When Au2Si in Fm-3m is calculated with optB88-vdW, the density of electronic states g(E) within roughly 0.2 eV on either side of the Fermi level is 0.368 states/eV per atom and the Fermi-surface average of vF is 11.35 10⁵ m/s.

When TaTiMo10 in P-1 is calculated with r2SCAN+SOC, the density of electronic states g(E) within roughly 0.4 eV on either side of the Fermi level is 0.510 states/eV per atom.

We ran DFT (PBEsol) on SnZn2AuCa in I4mm and found that its theoretical energy band gap is 0.00 eV.

We ran r2SCAN meta-GGA on SnCuSr in P6_3/mmc (lattice fixed to that of SrCuGe) and found that its density of electronic states g(E) within roughly 0.2 eV on either side of the Fermi level is 0.594 states/eV per atom, its Drude plasma energy ħω_p averaged over directions is 5.070 eV, its Drude plasma frequency for light polarized in the basal plane is 6.151 eV, its c-axis Drude plasma frequency is 1.198 eV, its directionally averaged resistivity–mean free path product is 15.65 10⁻¹⁶ Ω m² and its resistivity–mean free path product in the basal plane is 10.99 10⁻¹⁶ Ω m².

We ran DFT (PBEsol) on CaO (biaxial ε∥ = +1.6%, (111) plane) and found that its volume per atom is 13.8 Å³ per atom. Measurements on unstrained CaO (Fm-3m) find a volume of 13.92 Å³/atom (300 K, diffraction).

When Rb3Cs3H3BrCl2 in Cm is calculated with r2SCAN+D3(BJ)-ATM, the relative permittivity εr (electronic contribution, averaged over directions) is 2.542 and the isotropically averaged refractive index n(λ → ∞) is 1.594.

We ran HSE06 hybrid DFT on CdAs2 in I4122 (-2.4% uniaxial strain along [110]) and found that its theoretical direct gap Eg,dir is 1.441 eV.

When SrPdCu4 in F-43m is calculated with r2SCAN meta-GGA, the ΔEf is -0.09 eV/atom.

We ran DFT (PBEsol) on Cu2CaTe2 in P-3m1 and found that its softest optical mode frequency at q = 0 (negative if unstable) is 30.79 cm^-1.

When InCu4 in I4/m is calculated with PET-OMAD-S (machine-learned potential), the highest Gamma-point phonon wavenumber of the calculated cell is 198.5 cm^-1.

We ran rVV10 on YAlSe3 in R3m (remark: without LO-TO splitting) and found that its highest-frequency Γ mode without LO–TO splitting is 305 cm^-1.

When Al2NiRh in Cmmm is calculated with r2SCAN meta-GGA (remark: without LO-TO splitting), the highest-frequency Γ mode without LO–TO splitting is 365 cm^-1.